DFT results

## Y2Th3Sn3 (P6_3/mcm, #193), (10-10) face
r2SCAN results
adsorption energy of whole CH4 in r2SCAN: -0.10 eV

## ThFe2B2 (Fddd, #70)
r2SCAN results
density: 9.57 g/cm³
energy above competing phases: 72 meV/atom
cohesive energy: 5.77 eV/atom
states at Fermi level: 0.37 per eV per atom

## AlW2O6 (P4_2/mnm, #136)
r2SCAN results
formation energy: -2.48 eV/atom

## Be2InSi2N5 (C2, #5), (110) face
r2SCAN results
remark: may be polar
surface energy: 2.49 J/m2

## ScCr5Te9 (P6_322, #182), H_i defect
r2SCAN+rVV10 results
binding energy of one added H atom: -0.63 eV
volume that one added H atom takes up: 6.9 Å³
change of the cell's net moment with one H atom added: 0.96 μB

## GeSi (R-3m, #166)
r2SCAN results
volume: 21.4 Å³/atom

## Co4Pt20BP3 (P4/mmm, #123), (001) face, slab: large
learned potential, on a structure that it relaxed and DFT didn't results
adsorption energy of H2O by a learned potential, on a structure that it relaxed and DFT didn't: -0.71 eV
adsorption energy of NH3 by a learned potential, on a structure that it relaxed and DFT didn't: -1.61 eV
adsorption energy of H2O less that of NH3 by a learned potential, on a structure that it relaxed and DFT didn't: 0.91 eV

## RaHfN2 (Pna2_1, #33)
r2SCANh results
net magnetic moment: 0.00 μB/atom

## LiLa2I3 (I4/mmm, #139)
r2SCAN+rVV10 results
density: 5.79 g/cm³
energy above competing phases: 81 meV/atom
cohesive energy: 3.64 eV/atom
states at Fermi level: 0.60 per eV per atom

## PdPtInPb (Cmcm, #63)
PBEsol results
calculated band gap: 0.00 eV

## Ni2GaSb2 (P-3m1, #164)
r2SCAN results
net magnetic moment: 0.00 μB/atom

## Re3B4 (Cmcm, #63)
r2SCAN results
formation energy: -0.37 eV/atom

## MgIn2HfSe4 (P2/m, #10)
r2SCAN+rVV10 results
formation energy: -1.03 eV/atom

## Lu9V6C14 (C2/m, #12), H_i defect
r2SCAN results
binding energy of one added H atom: 1.09 eV
volume that one added H atom takes up: -1.2 Å³
change of the cell's net moment with one H atom added: 0.00 μB

## PtZn3 (I4/mmm), (112) surface, slab: large
RPBE results
remark: relaxed again to a volume 8% larger than its try's
adsorption energy of O by RPBE: 0.31 eV
adsorption energy of CO by RPBE: -0.76 eV
adsorption energy of O less that of CO by RPBE: 1.06 eV

## Mg3B4 (Immm, #71)
r2SCAN results
bulk modulus: 112 GPa

## VAl2Ge (I4/mmm)
r2SCAN results
formation energy: -0.18 eV/atom

## Ba2Ag2O5 (Pbam, #55), (111) face
r2SCAN results
surface energy: 0.87 J/m2

## Sn (Cmcm)
r2SCAN+rVV10 results
calculated band gap: 0.09 eV
lab value: Sn (α (gray tin)): band gap 0.0 eV

## Be2GeSiN4 (I-4)
r2SCAN results
formation energy: -1.07 eV/atom

## Ga(OH)F2 (Pnma, #62)
r2SCAN results
volume: 9.7 Å³/atom

## orthorhombic lanthanum yttrium oxide (Pnma, #62), (001) face
r2SCAN+rVV10 results
surface energy: 1.35 J/m2

## Zn2PN3 (Cmc21)
HSE06 results
calculated band gap: 4.17 eV
lab value: band gap 3.8 eV (powder, 295 K, diffuse reflectance)

## Ca2PbSnTe4 (P4/mmm, #123), (110) face
r2SCAN+rVV10 results
surface energy: 0.54 J/m2

## chalcopyrite GaAlAs2
r2SCAN results
electronic permittivity by r2SCAN: 9.65

## In3W4Se11 (P3, #143)
vdW-DF3-opt2 results
formation energy: -0.49 eV/atom

## LaCdAsSe (Pmmn, #59)
r2SCAN+rVV10 results
calculated least direct gap: 0.53 eV

## Li8TaNb7O24 (R3, #146)
r2SCAN results
density: 4.99 g/cm³
energy above competing phases: 0 meV/atom
cohesive energy: 6.16 eV/atom

## SrLaAlTiO6 (P4mm, #99)
r2SCAN results
formation energy: -3.52 eV/atom

## LaIr3O6 (C2/m)
r2SCAN results
volume: 13.7 Å³/atom

## La2IrGe3 (Fmmm)
r2SCAN+rVV10 results
density: 8.37 g/cm³
energy above competing phases: -18 meV/atom
cohesive energy: 5.64 eV/atom
states at Fermi level: 0.32 per eV per atom

## SrTcO3 (Pnma, #62), (011) face
r2SCAN results
surface energy: 1.73 J/m2